Computed values

Calculations on ordered Hf0.25Ti1.75N (Imm2) ([010]–[001] shear strain: +1.5%) with DFT (PBEsol) yield a mean NN distance of 2.059 angstrom, a shortest center-to-vertex distance in the N coordination polyhedron of 2.032 angstrom and a maximum first-shell bond length around nitrogen of 2.166 angstrom. Calculations on a nanosheet of As1 Sc1 Se2 Te1 with PET-MAD-S 1.6+D3(BJ) (machine-learned potential) yield a mean 2D Young's modulus of 42.45 N/m. With r2SCAN+rVV10, we obtain for Hg2CuTi-type Mn2CoGe a net spin moment of 1.99 μB/atom. When Mn2CoGe (F-43m) is measured, the saturation moment per atom is 0.7475 μB (polycrystal, 5 K, SQUID). With DFT (PBEsol), we obtain for HfRuTiN3 (P3m1) (on the lattice of HfZrTiN3) a D(E) averaged from about 0.2 eV below to about 0.2 eV above EF of 0.578 states/eV per atom. Calculations on ordered MoS1.5Se0.5 (P3m1) (-3% strain applied along the [0001] axis) with GW (G₀W₀@PBE) (remark: doubtful) yield a theoretical lowest direct bandgap of 1.776 eV. With HSE06 hybrid DFT, we obtain for cubic CsGeBr3 (Pm-3m) a theoretical lowest direct bandgap of 1.327 eV. Calculations on Mg1 Sn1 (Fm-3m) with r2SCAN meta-GGA yield a theoretical density of 4.549 g/cm^3, a mean NN distance of 2.966 angstrom, a unit-cell edge length a of 5.933 angstrom and an average distance from the Mg site to its 6 nearest neighbors of 2.966 angstrom. Calculations on Ge2 In1 Sb1 Se5 (P3m1) with DFT (PBE) yield a hole effective mass (harmonic mean over directions) of 0.438 m₀. With GFN1-xTB (tight binding), we obtain for Co1 Ni2 Si6 (Immm) (-1.5% (001) biaxial strain) an average volume per atom of 14.2 Å3/atom. Calculations on TiSiC2 (Ima2) with PBE0 (remark: doubtful: it includes the strain energy of another functional's geometry) yield a ΔE relative to the R3m configuration of 24.13 meV per atom. Calculations on 24R-carborundum (R3m) ([1-100]–[0001] shear strain: +1.5%) with DFT (PBE) yield a total energy per atom referenced to zero strain of 1.188 meV per atom and a shear stress τ of 2.414 GPa. Calculations on ordered Cd0.8Hg0.2S (I-4m2) ([100]–[001] shear strain: +1.5%) with DFT (PBE) yield an electron band mass of 0.09 m₀.